| Crystal | Symmetry | Case | Method | Remark | Result | experiment |
|---|---|---|---|---|---|---|
| Sc<sub>6</sub>ZnBi<sub>2</sub> | P-62m | neutral H in an interstitial position, 27-atom cell | DFT (PBEsol) | - | density of states N(E) averaged over approximately E<sub>F</sub> ± 0.4 eV 1.236 states/eV per atom | - |
| Pt<sub>2</sub>CuAl<sub>6</sub> | Immm | neutral antisite Al on the Pt sublattice, 36-atom cell, from the pure elements | DFT (PBEsol) | doubtful | E<sub>form</sub> 2.74 eV | - |
| Hf<sub>3</sub>Zr<sub>3</sub>PdSb<sub>2</sub> | P31m | neutral antisite Hf on the Zr sublattice, 27-atom cell, from the pure elements | PET-MAD-S 1.6 (machine-learned potential) | - | E<sub>form</sub> 0.36 eV | - |
| Ca<sub>6</sub>InO<sub>8</sub> | Fm-3m | neutral antisite In on the Ca sublattice, 30-atom cell | hybrid DFT (HSE06) | - | density of states N(E) averaged over approximately E<sub>F</sub> ± 0.4 eV 0.298 states/eV per atom | - |
| Bi<sub>2</sub>Te<sub>3</sub> | Pnma | 2D sheet, 1 layer | r²SCAN+D3(BJ) | - | computed minimum direct energy gap 1.443 eV | bulk Bi2Te3 (R-3m): smallest direct gap 0.18 eV |
| NbMoHf<sub>2</sub>O<sub>8</sub> | C222 | - | DFT (PBEsol) | - | mean atomic volume 13.4 Å3/atom | - |
| WCr<sub>3</sub>Al<sub>2</sub>C<sub>2</sub> | P3m1 | - | hybrid DFT (HSE06) | - | density of states N(E) averaged over approximately E<sub>F</sub> ± 0.2 eV 0.338 states/eV per atom | - |
| Ra<sub>2</sub>AuInO<sub>4</sub> | P4/mmm | Mg atom occupying an Au lattice site, 1 in 4 | hybrid DFT (HSE06) | doubtful: the moment doesn't fit the electron count, so bands are partly filled on this k-mesh | computed largest spacing between adjacent energy levels near the Fermi level 1.724 eV; computed energy separation between the highest filled and lowest empty states 0.000 eV; total magnetic moment per cell 0.750 μ_B; maximum local spin moment 0.043 μ_B | - |
| (010) Rh<sub>6</sub>Zn<sub>5</sub>B surface | Immm | 8.9 Å film | hybrid DFT (HSE06) | doubtful: it includes the strain energy of another functional's geometry | surface energy γ 1.84 J m-2 | - |
| Ca<sub>2</sub>MgAg<sub>3</sub> | P-3m1 | Ta atom occupying a Ca lattice site (site 2 of 3), 1 in 12 | r²SCAN+SOC | - | density of states N(E) averaged over approximately E<sub>F</sub> ± 0.4 eV 0.520 states/eV per atom | - |
| Zr3C2S | P63/mmc | - | r²SCAN+SOC | - | density of states N(E) averaged over approximately E<sub>F</sub> ± 0.4 eV 0.207 states/eV per atom | - |
| ZrSnS<sub>2</sub>Se<sub>2</sub> | C2/m | Bi atom occupying a Se lattice site (next to 1 Sn and 2 Zr), 1 in 8 | DFT (LDA) | doubtful: it includes the strain energy of another functional's geometry | energy of substitution 0.59 eV | - |
| TaPd<sub>9</sub>Sb<sub>2</sub> | P4/mmm | neutral Sb vacancy, 24-atom cell, from the pure elements | hybrid DFT (HSE06) | doubtful: it includes the strain energy of another functional's geometry | E<sub>form</sub> 1.95 eV | - |
| ScTi<sub>3</sub> | Pmmn | - | DFT (PBEsol) | - | formation energy 0.05 eV/atom | - |
| Cr<sub>2</sub>Hf<sub>2</sub>C<sub>3</sub> | P-1 | Mo atom occupying a Cr lattice site, 1 in 10 | DFT (r2SCAN) | doubtful: it includes the strain energy of another functional's geometry | energy of substitution -0.14 eV | - |
| Cd2P3I | C2/c | - | hybrid DFT (HSE06) | - | computed largest spacing between adjacent energy levels near the Fermi level 1.798 eV; computed energy separation between the highest filled and lowest empty states 1.798 eV | band gap 1.74 eV (powder) |
| MgNi<sub>4</sub>Zn | F-43m | neutral antisite Ni on the Zn sublattice, 24-atom cell | hybrid DFT (HSE06) | - | density of states N(E) averaged over approximately E<sub>F</sub> ± 0.4 eV 0.618 states/eV per atom | - |
| Sc7Cl12 | R-3 | Y substituting for Sc (6-fold site), 1 in 14 | BLYP | - | density of states N(E) averaged over approximately E<sub>F</sub> ± 0.4 eV 0.745 states/eV per atom | - |
| (001) PtNiZn<sub>3</sub> surface | C2/c | 8.6 Å film | r²SCAN+rVV10 | doubtful: it includes the strain energy of another functional's geometry | surface energy γ 1.63 J m-2 | - |
| Cs<sub>4</sub>F<sub>3</sub>Br | Pmmm | - | hybrid DFT (HSE06) | - | mean atomic volume 34.0 Å3/atom | - |
| NbPd | - | (101) slab, about 9 Å thick ({111} on the underlying cubic axes) | DFT (PBEsol) | - | a 2.779 Å; unit cell dimension b 4.927 Å; average nearest-neighbour interatomic distance 2.743 Å; thickness between the outermost atoms 6.843 Å | - |
| V<sub>4</sub>Mo | R-3m | - | r²SCAN-L | - | computed electronic band gap 0.00 eV | - |
| Cu<sub>3</sub>AsS<sub>4</sub> | I-42m | Pd atom occupying a Cu lattice site (site 1 of 2), 1 in 15 | r²SCAN+rVV10 | - | density of states N(E) averaged over approximately E<sub>F</sub> ± 0.4 eV 0.247 states/eV per atom | - |
| antifluorite Mg<sub>2</sub>Si | - | - | hybrid DFT (HSE06) | - | computed largest spacing between adjacent energy levels near the Fermi level 0.573 eV; computed energy separation between the highest filled and lowest empty states 0.573 eV | band gap 0.77 eV (antifluorite, 0 K) |
| Mg2AlGa3Ge2N8 | Cm | - | PET-OMAD-S (machine-learned potential) | - | Voigt–Reuss–Hill shear modulus 85.86 GPa; E<sub>Hill</sub> 217.9 GPa; highest Γ-point phonon frequency of the simulation cell 769.8 1/cm; energy of mixing ΔE<sub>mix</sub> (reference states: MgGa<sub>2</sub>GeN<sub>4</sub> and MgAl<sub>2</sub>GeN<sub>4</sub>, both in space group Amm2) 0.466 meV/atom; ν<sub>VRH</sub> 0.269; longitudinal wave velocity of the polycrystalline aggregate 7.473 km s⁻¹ | - |
| Co2CuSrF8 (010) surface | Cmmm | 10.8-Å-thick slab | PBEsol+U | - | VBM depth below vacuum 5.96 eV | - |
| (010) In<sub>3</sub>Ga<sub>2</sub>P<sub>4</sub>Sb surface | Cm | 8.2 Å film | hybrid DFT (HSE06) | - | CBM depth below vacuum 3.72 eV | - |
| BaAlBO<sub>3</sub>F<sub>2</sub> | P6<sub>3</sub>/m | neutral B vacancy, 48-atom cell | DFT (LDA) | - | total magnetic moment per cell 3 μ_B; maximum local spin moment 0.913 μ_B | - |
| Ta4AlB10 | P6/mmm | - | WC | - | density of states N(E) averaged over approximately E<sub>F</sub> ± 0.4 eV 0.259 states/eV per atom | - |
| Cu3K2RbAs2 | R-3m | neutral V_Rb center, pure-element reservoirs, 32-atom supercell | DFT (r2SCAN) | - | E<sub>form</sub> 1.83 eV | - |
| Ti2IrCo2PtAl2 | P-4m2 | - | DFT (r2SCAN) | - | density of states N(E) averaged over approximately E<sub>F</sub> ± 0.4 eV 0.296 states/eV per atom; spin polarization P close to the Fermi level 94.28 %; maximum local spin moment 1.524 μ_B | - |
| (110) HfTi<sub>2</sub>V<sub>2</sub>N<sub>5</sub> surface | I4/mmm | 8.5 Å film | optPBE-vdW | doubtful: it includes the strain energy of another functional's geometry | surface energy γ 1.31 J m-2 | - |